HSE gives TaNaTeO₆ (P312) a formation energy of -1.9 eV per atom.

r2SCAN+rVV10 gives the aluminum chromium telluride Al₇Cr₃Te₁₄ (P3) (remark: the magnetic order is undecided) a net magnetic moment of 0.5 μB per atom.

r²SCAN predicts that Ba8Ag2As2Se3S (P-4m2) has a volume of 37 Å³ per atom.

GGA-PBEsol gives the Mg-Ni-Ga compound MgNiGa (P4/nmm) a calculated band gap of 0.0 eV.

r2SCAN+U, at the ground state's structure predicts that Y₇H₂O₇F₅ (R3) has an estimated depth of Ce³⁺'s 5d level below the conduction band of 0.97 eV.

r²SCAN gives the (-212) surface of Zr7N8 (P-1) (remark: on (−212), C next to Zr, H to N) an energy of CH4's fragments side by side in r2SCAN of 0.23 eV.

r²SCAN gives the Fe-Sn compound Fe₅Sn₇ (I4mm) a density of 7.88 g/cm³, an energy above competing phases of 156 meV/atom, a cohesive energy of 3.69 eV/atom and a states at Fermi level of 0.51 per eV per atom.

r2SCAN+rVV10 gives W₃SbSe₅ (Cm) a density of 9.43 g/cm³, an energy above competing phases of 141 meV/atom, a cohesive energy of 4.98 eV/atom and a states at Fermi level of 0.39 per eV per atom.

r2SCAN+U predicts that the neutral V_Mo defect in lithium molybdenum oxide LiMoO₂ (R-3m) has a change of the net moment by a vacancy of 0.00 μB.

HSE gives Ca₈O₉ (Immm) a calculated band gap of 5.2 eV.

r²SCAN predicts that a (001)-oriented LiKSiAs₂ surface (Fddd) has an ionization potential of 2.2 eV.

HSE predicts that Cd₅MgCs₄Te₂S₆ (P2₁) has a calculated least direct gap of 2.98 eV and a calculated band gap with spin-orbit coupling of 2.86 eV.

r²SCAN predicts that the (311) face of Pt-Al compound Pt₈Al (C2/m) has a work function of 5.5 eV.

r²SCAN gives the cadmium zinc iodide Cd₂Zn₃I₈ (P2₁/m) an electronic permittivity by r2SCAN of 4.61.

r²SCAN gives Zr2Si3Se (Cmcm) a net magnetic moment of 0.0 μB per atom.

r²SCAN predicts that the (211) face of Na-Ir-Pt-Ga compound Na₄IrPt₆Ga₆ (Im-3m) has a work function of 3.5 eV.

r2SCAN+rVV10 predicts that Cs2PdTe2 (Immm) has a density of 5.50 g/cm³, an energy above competing phases of -23 meV/atom and a cohesive energy of 3.17 eV/atom.

r²SCAN predicts that Nb4O5 (P42/nmc) has a volume of 12 Å³ per atom. As measured, Nb4O5 (P42/nmc) has a volume of 11.83 Å³/atom (diffraction).

r²SCAN gives the (12-31) face of copper arsenide Cu₁₉As₂ (P-3) a surface energy of 1.3 J/m².

r2SCAN+rVV10 predicts that a (110)-oriented ZnLiNaGeO₄ surface (I-4) has an ionization potential of 5.3 eV.

r2SCAN+rVV10 gives HfScRb₂O₃N (Pmm2) a formation energy of -2.6 eV per atom.

r2SCAN+rVV10 predicts that Ta10B10Sb (Cmmm) has a formation energy of -0.7 eV per atom.

GGA-PBEsol gives the Ti-V-Al compound TiVAl₂ (I4/mmm) a volume of 15 Å³ per atom.

GGA-PBEsol predicts that the potassium strontium nickel germanide KSr₂Ni₅Ge₅ (P4/nmm) has a formation energy of -0.5 eV per atom.

r²SCAN predicts that a (010)-oriented Be₄BPS₄ surface (Pmn2₁) has a surface energy of 0.7 J/m².

r²SCAN predicts that the (001) surface of V4Ni12Cu3Zn (P21/m) (no spin) has a work function of 4.9 eV.

r²SCAN gives the lanthanum manganese iridium oxide La₁₆MnIr₁₅O₄₈ (P-1) (remark: the magnetic order is undecided) a largest atomic moment of 3.35 μB, a magnetisation of 0.05 T and a lead of parallel spins over the best other order of 0.0 meV per magnetic atom.

GGA-PBEsol predicts that vanadium(III) oxide hydroxide (I4/m) has a bulk modulus of 94 GPa.

r²SCAN predicts that CdTi₇B₁₂Sb (P3m1) has a net magnetic moment of 0.0 μB per atom.

HSE gives AlLaSrGeO₆ (F-43m) a calculated least direct gap of 5.33 eV, a calculated band gap with spin-orbit coupling of 5.32 eV, a density of 6.44 g/cm³ and an energy above competing phases of 57 meV/atom.

r2SCAN+rVV10 predicts that the neodymium cobalt germanide NdCoGe (P4/nmm) (remark: 4f moments left out) has a net magnetic moment of 0.0 μB per atom.

r²SCAN gives the (001) surface of Zr6AgAu2 (Fmmm) a work function of 4.3 eV.